First-principles data

Formula, Symmetry, System, Theory, Remark, Result, experiment
Ba5Ge3O, P4/ncc, -, r2SCAN+rVV10, -, E_form -1.14 eV per atom, -
Cu3ZnAlSnO6 (010) surface, C2, -, DFT-r2SCAN, may be polar, γ_surf 1.09 J/m^2, -
Li2CdTe2 (11-20) surface, P3m1, -, r2SCAN+rVV10, -, γ_surf 0.46 J/m^2, -
W5Mo3TcSb, Cmcm, -, r2SCAN+rVV10, -, atomic volume 16.6 A^3/atom, -
high-temperature LaIr2Si2, -, -, DFT-r2SCAN, -, magnetization M 0.00 Bohr magnetons per atom, -
Hf3SnS8, P-3m1, -, r2SCAN+rVV10, -, shear modulus G 24 GPa; modulus of elasticity in tension 58 GPa, -
Ti(CO3)2, Pa-3, -, DFT-HSE06, -, computed E_gap 3.84 eV, -
1T-ZrS2, -, -, r2SCAN+rVV10, -, atomic volume 22.8 A^3/atom, -
CdSb2O6, P4_2/mnm, -, r2SCAN+rVV10, -, computed E_gap 0.99 eV, "CdSb2O6 (P-31m): optical gap 3.48 eV (at an unstated temperature, from a diffuse-reflectance Tauc plot, on a powder)"
BeAl2Si2C4, P63/mmc, -, DFT-HSE06, -, atomic volume 10.1 A^3/atom, -
tetragonal PbTiO3 (111) surface, -, -, DFT-r2SCAN, -, γ_surf 0.92 J/m^2, -
CdIn2As2Te (01-13) surface, P3m1, -, r2SCAN+rVV10, -, γ_surf 0.62 J/m^2, -
TaNi5PtTe2, C2/m, -, DFT-r2SCAN, -, bulk elastic modulus 112 GPa, -
IrSiTe (001) surface, Pbca, -, DFT-r2SCAN, "on (001), next to Ir", DFT-r2SCAN energy of side-by-side H2 dissociation products -0.51 eV, -
Sr2CoGeO6, I4/mmm, -, r2SCAN+U, -, mass of O2 liberated in step 1 per unit mass of starting material 1.3 %, -
LuTeBr, Pmmn, (001) surface, DFT-r2SCAN, -, IP 5.53 eV, -